DFT results

Within PBEsol, a 2D slab of SnS$_{2}$ (stannic sulfide) (+2% biaxial strain in its plane) is found to have a CBM depth below vacuum of 5.3 eV.
Within r2SCAN-L, Sc3SbO3 (C2/m) is found to have a density of states N(E) averaged over approximately E$_{F}$ ± 0.4 eV of 0.224 states/eV per atom.
Within r2SCAN, Hf$_{4}$Pt$_{4}$InGaSb$_{2}$ (I$\bar{4}$, tetragonal) is found to have an E$_{form}$ of -1.1 eV atom⁻¹.
Within MACE-MPA-0 (machine-learned potential), Mg$_{4}$BiSe$_{2}$Cl (I4/mmm, tetragonal) is found to have a bulk elastic modulus of 46 GPa.
Within SOGGA, γ-gallium monoselenide (R3m, rhombohedral) is found to have a calculated E$_{g}$^dir of 0.911 eV. Experiment gives it a band gap of 2.1 eV (Photoluminescence).
Within r2SCAN, SrOsF$_{6}$ (R$\bar{3}$m, rhombohedral) (on the lattice of BaOsF6) is found to have a total magnetic moment per atom of 0.2 Bohr magnetons per atom.
Within r2SCAN, Fe$_{2}$Si (diiron silicide) (P$\bar{6}$2m, hexagonal) is found to have a total magnetic moment per atom of 1.5 Bohr magnetons per atom.
Ba$_{2}$RuCoO$_{6}$ (Fm$\bar{3}$m, cubic) was studied in SevenNet-0 (machine-learned potential) (remark: without LO-TO splitting), where its highest phonon wavenumber at q = 0 (without LO–TO splitting) equals 534 cm⁻¹.
ZrTe5 (Cmcm) (+0.75% shear strain between [001] and [010]) was studied in LDA, where its calculated energy band gap equals 0.0 eV. In experiments on unstrained ZrTe5 (orthorhombic Cmcm), the band gap is 0.01 eV (single crystal, 2 K, magneto-optical transmission).
Within PBEsol, K$_{2}$Ga$_{2}$As$_{3}$ (P2$_{1}$/c, monoclinic) (+0.75% uniaxial strain along [100]) is found to have an average electron effective mass of 0.16 mₑ.
Within r2SCAN, gamma-trisilicon tetranitride (+3% biaxial strain in the (111) plane, other dimensions held) is found to have an onset energy of strong light absorption (abs. coeff. 10/μm) of 6.010 eV, a reflectance at 589 nm of 15.11 %, a refractive index n (λ = 589 nm) of 2.272, an Im(ñ) at 589 nm of 0.000, a refractive index n (λ = 193 nm) of 2.914 and an Im(ñ) at 193 nm of 0.266. Experiment gives unstrained Si3N4 (amorphous, noncrystalline) a refractive index of 1.998 (at 1240 nm).
Within r2SCAN, Cu$_{2}$CdHfSe$_{4}$ (P1, triclinic) is found to have an average electron effective mass of 1.01 mₑ.
Within r2SCAN, Mn$_{3}$N$_{2}$ (trimanganese dinitride) (I4/mmm, tetragonal) (+3% uniaxial strain along [001], other dimensions held) (remark: not the ground state) is found to have a total magnetic moment per atom of 1.8 Bohr magnetons per atom.
Within r2SCAN, CsScMnBr$_{6}$ (P312, trigonal) (remark: doubtful) is found to have a hole conductivity effective mass (directional harmonic mean) of 4.456 mₑ.
Within PBEsol, In$_{3}$Ga$_{3}$PSb$_{5}$ (Pmm2, orthorhombic) (remark: doubtful) is found to have a refractive index n (λ = 193 nm) of 0.566.
Within r2SCAN, SrAuIn$_{3}$ (I4mm, tetragonal) is found to have a density of states N(E) averaged over approximately E$_{F}$ ± 0.2 eV of 0.370 states/eV per atom.
Within PET-OMat-S (machine-learned potential), Al$_{4}$PAsSb$_{2}$ (I$\bar{4}$2m, tetragonal) is found to have an elastic constant C$_{44}$ of 42.51 GPa, a Voigt-Reuss-Hill Poisson ratio ν$_{VRH}$ of 0.270, an empirical Vickers hardness estimate of 4.865 GPa, a polycrystalline longitudinal elastic wave velocity v$_{l}$ of 5.280 km s⁻¹, a transverse acoustic velocity v$_{T}$ in polycrystalline form of 2.966 km s⁻¹ and a Debye temperature (elastic) of 332.0 K.
Within PBEsol+DMFT, C15 NbCr$_{2}$ (Fd$\bar{3}$m, cubic) (+2% uniaxial strain along [110]) is found to have a largest long-lived d-shell local moment in the paramagnetic state of 0.280 μB, a largest instantaneous d-shell magnetic moment of 2.014 μB and a quasiparticle mass renormalization of 1.262.
Within vdW-DF, SnF4 (C2/c) (at 4 GPa) is found to have an atomic volume of 12 A^3/atom. Experimentally, SnF4 (I4/mmm) at ambient pressure has a volume of 13.01 Å³/atom (diffraction).
Within PBEsol, La2Y3LuO9 (P3m1) is found to have an atomic volume of 14 A^3/atom.
Co (R-3m) was studied in r2SCAN, where its density of states N(E) averaged over approximately E$_{F}$ ± 0.2 eV equals 0.844 states/eV per atom, its average Fermi velocity equals 3.684 10⁵ m/s, its spin polarization ratio near the Fermi energy equals -70.52 % and its max. atomic spin moment m$_{s}$ equals 1.818 μB. In the lab, Co (P63/mmc) shows an ordered moment of 1.71 μB (powder, for Co).
Within BEEF-vdW, C8H2Cl4O4 (C2/m) (at 4.5 GPa) is found to have a calculated energy band gap of 3.3 eV.
Within r2SCAN, Ag$_{4}$Ni$_{4}$Bi (I4/mmm, tetragonal) (on the lattice of Ag4Cd4Bi) is found to have a total magnetic moment per atom of 0.3 Bohr magnetons per atom.
CoPt4Ni3 (I4/mmm) (at 3 GPa) was studied in PBEsol, where its relative change in volume ΔV/V$_{0}$ equals -1.149 %.